We ran r²SCAN on Co2 Ta1 [Fd$\bar{3}$m] (at 12 GPa) and found that its density of states within about 0.2 eV of the Fermi level is 0.789 states/eV per atom, its spin polarisation near the Fermi level is 20.97 % and its largest spin moment on one atom is 1.439 μB. We ran HSE06 on Cd1 Hg3 S4 [Amm2] (constrained to the Hg$_{3}$ZnS$_{4}$ lattice) and found that its calculated smallest direct gap is 0.908 eV. We ran HSE06 on Hg1 Mg4 S5 [I$\bar{4}$] (uniaxial [110] strain of +4.5%) and found that its electron effective mass is 0.28 m_e. When Fe2Mo [P63/mmc] is calculated with PBEsol (remark: doubtful), the volume is 11.7 Å³/atom. We ran PBEsol+SOC on D019 Fe3Ga [P63/mmc] (spins up-up-down) and found that its density of states within about 0.2 eV of the Fermi level is 1.382 states/eV per atom, its largest spin moment on one atom is 2.079 μB, its largest orbital moment on one atom, in size is 0.071 μB and its energy relative to the parallel start is 197.4 meV per Fe atom. In experiments on Fe3Ga (Fm-3m), the ordered moment is 1.7 μB (for Fe). We ran r²SCAN on Al2 S1 Se2 [I4$_{1}$md] (uniaxial [110] strain of -2.4%) and found that its electron effective mass is 0.42 m_e. We ran rSCAN on Cu1 Mg2 [Fm$\bar{3}$m] (constrained to the Mg$_{2}$Ni lattice) and found that its density of states within about 0.2 eV of the Fermi level is 0.433 states/eV per atom and its mean Fermi velocity is 10.06 10⁵ m/s. We ran LDA on F6 Nb1 Pb1 [Fm$\bar{3}$m] (remark: doubtful: the average over energy may be far from the value at the Fermi level itself, and can even change the other way) and found that its density of states within about 0.2 eV of the Fermi level is 1.727 states/eV per atom. When Hf1 Ta1 Te6 Zr1 [R3] is calculated with HSE06+D3(BJ), the density of states within about 0.2 eV of the Fermi level is 0.381 states/eV per atom. We ran PBEsol+DMFT on Co2 Mn2 Ni3 Pt1 [C2/m] (remark: not the ground state) and found that its calculated band gap is 0.00 eV. When Ag4 Bi3 Ca4 Sb1 [I4mm] is calculated with r²SCAN, the formation energy is -0.67 eV/atom. When Na2PtC6N6 [P-31m] (+1.5% biaxial strain in the (0001) plane) is calculated with mTASK, the calculated smallest direct gap is 6.581 eV. We ran MS-PBEl on alpha-WC and found that its calculated band gap is 0.00 eV. In experiments on it, the band gap is 0 eV (a metal, no gap). When Ge3 Mg6 Si1 [Immm] is calculated with WC (remark: doubtful: it includes the strain energy of another functional's geometry), the energy relative to the Amm2 order is -1.435 meV/atom. We ran LDA on Ge1 Ir1 [F$\bar{4}$3m] and found that its density of states within about 0.2 eV of the Fermi level is 0.398 states/eV per atom, its mean Fermi velocity is 8.167 10⁵ m/s and its energy relative to the Pnma structure is 610.0 meV/atom. We ran HSE06 on CsCl-type MnPd (-2.4% (001) biaxial strain) (remark: not the ground state) and found that its magnetic moment is 2.39 μB/atom. When F2 O6 Sc1 Se2 Y1 [Pm] (+0.8% (010) biaxial strain) is calculated with MACE-MPA-0 (machine-learned potential), the volume is 16.4 Å³/atom. We ran MS0 on Hf3Fe [P4/mmm] and found that its magnetic moment is 0.18 μB/atom. When K1 Nd1 O2 [R$\bar{3}$m] is calculated with MACE-MPA-0 (machine-learned potential), the volume is 18.4 Å³/atom. We ran HSE06 on Mo1 S2 Se2 Sn1 [Pm] (remark: doubtful: it includes the strain energy of another functional's geometry) and found that its formation energy is -0.35 eV/atom. When Ge1 Mg1 Pb2 Te4 [Cmmm] (at 4 GPa) is calculated with HSE06, the calculated band gap is 0.00 eV. When Cs1 Hg2 P1 Rb1 Sb1 [P$\bar{3}$m1] is calculated with PET-OMat-S (machine-learned potential), the shear modulus (Hill average) is 13.25 GPa, the Young's modulus (Hill average) is 33.14 GPa, the elastic constant C11 is 58.68 GPa, the elastic constant C12 is 24.62 GPa, the elastic constant C13 is 5.80 GPa and the elastic constant C33 is 29.20 GPa. We ran PBEsol on BaSr2CaMg4Co4Ga8 [I4/mmm] and found that its formation energy is -0.29 eV/atom. We ran PBEsol+DMFT on O6 Ru2 V1 [Cmmm] and found that its largest lasting moment of a d shell in the paramagnet is 0.520 μB, its largest instantaneous moment of a d shell is 1.633 μB and its mass enhancement of the quasiparticles is 1.518.